Simulation summary

formula; space group; system; experiment; functional; remark; result
tetragonal WNb2Rh3; #123; -; -; SevenNet-l3i5 (machine-learned potential); -; "C44 61.48 GPa; Poisson's ratio (Hill) 0.403; longitudinal sound speed in the polycrystalline material 5.112 km s⁻¹; S-wave velocity of the polycrystalline material 2.061 km s⁻¹; elastic-constant Debye temperature TD 277.1 K"
Li5CuO4; C2/m; -0.5% biaxial strain in the (100) plane; -; hybrid DFT (HSE06); -; lowest optical-branch frequency at the BZ center (negative for an imaginary mode) 263.0 cm⁻¹
rhombohedral AuAgBr6; #148; -; -; hybrid DFT (HSE06); -; calculated energy band gap 1.00 eV
hexagonal In3NP2; #186; -; -; PET-MAD-S 1.6 (machine-learned potential); -; mean atomic volume 22.1 Å³/atom
tetragonal Pt2Si; -; (100) plane strained biaxially by +1.2%; -; DFT (r2SCAN); -; "average DOS within approximately ±0.2 eV of the Fermi level 0.233 states/eV per atom; mean Fermi speed 11.44 10⁵ m/s; total energy per atom referenced to zero strain 3.444 meV/atom; average in-plane stress (tensile positive) 2.826 GPa"
NbWHfC3; P3m1; -; -; WC; doubtful: it includes the strain energy of another functional's geometry; E_form 0.05 eV/atom
trigonal TiPtS2Se2; #164; -; -; HSE06+D3(BJ); without LO-TO splitting; highest-frequency Γ mode without LO–TO splitting 360 cm⁻¹
Ag4AuSn; C2; -3.6% uniaxial strain along [001]; -; DFT (r2SCAN); without LO-TO splitting; highest-frequency Γ mode without LO–TO splitting 163 cm⁻¹
tetragonal Ti2NbB2; #127; constrained to the Ti2VB2 lattice; -; BEEF-vdW; -; average DOS within approximately ±0.2 eV of the Fermi level 0.824 states/eV per atom
rhombohedral Cs3PS3; #160; -; -; DFT (r2SCAN); -; E_form -1.13 eV/atom
triclinic ordered HgAs0.25P1.75; #1; -; -; evGW@r2SCAN; -; calculated energy band gap 1.78 eV
cubic K2CaMgF6; #225; constrained to the Rb2CaMgF6 lattice; -; DFT (PBEsol); -; "lowest optical-branch frequency at the BZ center (negative for an imaginary mode) -51.50 cm⁻¹; direction-averaged optical dielectric constant 2.091; directionally averaged long-wavelength refractive index 1.446; birefringence (ne − no) 0.000"
monoclinic BaSrZnTeO6; #8; -; -; BLYP; -; mean atomic volume 14.1 Å³/atom
Li2AgSbS4; I-42m; -; -; optB88-vdW; -; hole conductivity effective mass (directional harmonic mean) 1.950 mₑ
trigonal ordered Ga0.5Al0.5As0.25P0.75; #156; -; -; r2SCAN+SOC; -; mean atomic volume 21.0 Å³/atom
tetragonal YScAg; #107; -; -; DFT (PBEsol); -; "C13 56.23 GPa; C33 81.64 GPa; C44 40.46 GPa; Drude plasma energy ħω_p averaged over directions 2.866 eV; bare in-plane plasma frequency ωp,ab 3.209 eV; Drude plasma energy ħω_p along the c axis 2.013 eV"
cubic FeGaPb; #216; -; -; DFT (LDA); not the ground state; total magnetic moment per atom 0.44 μB/atom
TaTi3CN3; P-6m2; -; -; DFT (PBEsol); -; K0 246 GPa
hexagonal CdTe; -; [11-20], [1-100] shear strain component = +4.5%; unstrained CdTe (F-43m): highest zone-centre phonon 141 cm⁻¹ (Raman scattering); hybrid DFT (HSE06); without LO-TO splitting; highest-frequency Γ mode without LO–TO splitting 142 cm⁻¹
La4Pd2Zn2BC; I4/mmm; -2.4% uniaxial strain along [100]; -; hybrid DFT (HSE06); -; calculated energy band gap 0.00 eV
MgHfAg4; Cmmm; at 3 GPa; -; DFT (PBEsol); -; calculated energy band gap 0.00 eV
cubic Ca2AgAs; #225; -; -; DFT (r2SCAN); -; mean atomic volume 24.0 Å³/atom
Sc2GaP; Cmcm; -; -; optPBE-vdW; -; E_form -1.08 eV/atom
tetragonal LuGeS; #129; -; -; hybrid DFT (HSE06); -; average DOS within approximately ±0.2 eV of the Fermi level 0.235 states/eV per atom